G₀W₀@HSE06 gives Bi12SiO20 (I23) (on the r2SCAN structure) a theoretical minimum direct energy gap of 4.47 eV.
PBE+D3 gives lutetium(III) oxide (Lu2O3) (Ia-3) a polycrystalline shear modulus G of 69.7 GPa, a Young's modulus (isotropic average) of 182 GPa, a Poisson's ratio of a randomly oriented polycrystal of 0.303, a c11 of 233 GPa, a c12 of 114 GPa and a c13 of 114 GPa. Measurements on Lu2O3 (Ia-3) find a shear modulus of 69.31 GPa (Mn2O3 type, polycrystal, 293 K, 96% dense, resonance), a Young's modulus of 204 GPa and a Poisson's ratio of 0.287 (293 K).
rev-vdW-DF2 predicts that B2 NiGa (Pm-3m) has a volume per atom of 12.2 Å³ per atom. When NiGa (Pm-3m) is measured, the volume is 12.09 Å³/atom (diffraction).
DFT-HSE06 gives Tl4Ta2S11 (P-1) a theoretical electronic band gap of 2.35 eV.
DFT-r2SCAN gives spinel CuRh2S4 a formation energy of -0.58 eV per atom.
DFT (LDA) gives rock-salt strontia a K0 of 104 GPa. Experimentally, it has a bulk modulus of 88 GPa (rocksalt, adiabatic).
HSEsol predicts that cubic scandium(III) oxide has a formation energy of -3.84 eV per atom. Experimentally, Sc2O3 (Ia-3) has a formation enthalpy of -1910.6 kJ/mol.
r2SCAN+D4 predicts that gold monoselenide (AuSe) (C2/m) has a formation energy of -0.11 eV per atom. As measured, it has a formation enthalpy of -9.008 kJ/mol.
PBE0 predicts that erbium aluminum garnet (ErAG) (remark: 4f levels left out) has a theoretical minimum direct energy gap of 7.22 eV.
revPBE+D3 gives LuAu2 (I4/mmm) a volume per atom of 19.2 Å³ per atom.
r2SCAN+rVV10 gives marcasite-type RuAs2 (Pnnm) a cohesive energy E_coh of 4.74 eV per atom.
rev-vdW-DF2 gives Lu5Ge3 (P63/mcm) a volume per atom of 22.6 Å³ per atom.
BLYP predicts that HgIn2Se4 (I-4) has a formation energy of -0.44 eV per atom.
vdW-DF3-opt2 predicts that Na2IrO3 (C2/m) has a formation energy of -1.35 eV per atom.
vdW-DF3-opt2 predicts that tetragonal Nb5Ge3 has a total magnetic moment per atom of 0.00 Bohr magnetons per atom.
OFR2 gives fcc copper a polycrystalline shear modulus G of 59.7 GPa, a Young's modulus (isotropic average) of 160 GPa, a Poisson's ratio of a randomly oriented polycrystal of 0.338, a c11 of 206 GPa, a c12 of 144 GPa and a c13 of 144 GPa. In the lab, it shows a shear modulus of 45 GPa (291 K), a Young's modulus of 120 GPa (fcc), a Poisson's ratio of 0.35 (annealed), a C11 of 168.4 GPa (single crystal, 300 K, adiabatic) and a C12 of 121.4 GPa (single crystal, 300 K).
rVV10 gives zinc-blende gallium(III) arsenide (F-43m) a longitudinal sound velocity of 4.68 km s⁻¹, a transverse sound velocity vt of 2.76 km s⁻¹ and a Debye temperature TD of 313 K. Experimentally, it has a longitudinal speed of sound of 5.09 km/s (298 K), a transverse speed of sound of 3.35 km/s (single crystal, 300 K, piezoelectrically active shear mode) and a Debye temperature of 345 K (cubic, 300 K).
revPBE gives K2B4O7 (P-1) a theoretical minimum direct energy gap of 4.92 eV.
r2SCAN+D3 gives LaRu4Sb12 (Im-3) a polycrystalline shear modulus G of 58.2 GPa, a Young's modulus (isotropic average) of 148 GPa, a Poisson's ratio of a randomly oriented polycrystal of 0.273, a c11 of 218 GPa, a c12 of 54.6 GPa and a c13 of 54.6 GPa. As measured, LaRu4Sb12 (Im-3) has a C11 of 167.6 GPa (single crystal, 77 K, ultrasound).
LAK gives Sc3CrO6 (R-3) an a of 8.836 Å and a cell length c of 10.304 Å. Experimentally, it has a = 8.82, c = 10.22 Å.
vdW-DF3-opt2 gives CsCl-type TmAu (Pm-3m) a volume per atom of 21.7 Å³ per atom. Measurements on it find a volume of 21.73 Å³/atom (diffraction).
revPBE predicts that Ni3Sn4 (C2/m) has a volume per atom of 18.7 Å³ per atom. In experiments on Ni3Sn4 (C2/m), the volume is 17.86 Å³/atom (diffraction).
vdW-DF-cx predicts that dicobalt silicide (Co2Si) (Pnma) has a volume per atom of 10.3 Å³ per atom. Measurements on it find a volume of 10.89 Å³/atom (diffraction).
MS2 gives Co2TiGa (Fm-3m) a formation energy of -0.58 eV per atom. Experimentally, Co2TiGa (Fm-3m) has a formation enthalpy of -217 kJ/mol (give or take 0.027, at 298 K, by direct synthesis calorimetry).
r2SCAN0 predicts that wurtz-stannite copper zinc silicon sulfide has a theoretical electronic band gap of 3.69 eV. In the lab, it shows a band gap of 3.1 eV (wurtz-stannite, indirect, E parallel to c, extrapolated to 0 K).
HSE06+D3 gives orthoferrite ytterbium ferrite (Pnma) a theoretical minimum direct energy gap of 3.65 eV. In the lab, it shows an optical gap of 2.1 eV (orthorhombic).
DFT-r2SCAN predicts that B1 rubidium fluoride has a K0 of 30 GPa. When RbF (Fm-3m) is measured, the bulk modulus is 27.3 GPa (cubic, single crystal, 295 K, from single-crystal elastic constants).
G₀W₀@HSE06 predicts that Pb4(BO3)2(SO4) (P21/c) (on the r2SCAN structure) has a theoretical electronic band gap of 5.36 eV. When Pb4(BO3)2(SO4) (P21/c) is measured, the band gap is 4.03 eV (monoclinic).
DFT-HSE06 gives CsMnBr3 (P63/mmc) a theoretical minimum direct energy gap of 4.76 eV.
BLYP predicts that Dy-211 (BaDy2CuO5) (remark: 4f levels left out) has a theoretical electronic band gap of 0.82 eV.
G₀W₀@HSE06 predicts that Ba2SmInTe5 (Cmc21) (on the r2SCAN+rVV10 structure) (remark: 4f levels left out) has a theoretical electronic band gap of 1.83 eV.
revPBE gives orthorhombic praseodymium scandate an a of 5.883 Å, a b-axis length of 8.172 Å and a cell length c of 5.675 Å. Experimentally, it has a = 5.78, b = 8.025, c = 5.608 Å (diffraction, on the paper's own axes).